Calculated properties

We ran r2SCAN on SrTcO3 (Imma) and found that its magnetization M is 0.00 μ_B/atom. We ran r2SCAN on melilite-type Eu$_{2}$MgSi$_{2}$O$_{7}$ and found that its magnetization M is 1.17 μ_B/atom. As measured, it has a saturation moment per atom of 1.1 μB (powder, M(H) up to 9 T at 1.8 K). We ran r2SCAN+U on monoclinic KMo$_{3}$O$_{6}$(PO$_{4}$)$_{2}$ (P2$_{1}$/m, monoclinic) and found that its magnetization M is 0.05 μ_B/atom. When orthorhombic FeWO$_{3}$F$_{2}$ (Cmcm, orthorhombic) is calculated with r2SCAN+U, the magnetization M is 0.00 μ_B/atom. We ran r2SCAN+U on CuNiSnO4 (Imma) and found that its magnetization M is 0.14 μ_B/atom. We ran r2SCAN on tetragonal V$_{14}$MoAl (P4/mmm, tetragonal) and found that its magnetization M is 0.00 μ_B/atom. We ran r2SCAN on cubic SrY$_{3}$Co (Pm-3m, cubic) and found that its magnetization M is 0.00 μ_B/atom. We ran r2SCAN on tetragonal V$_{8}$Rh (I4/mmm, tetragonal) and found that its magnetization M is 0.05 μ_B/atom.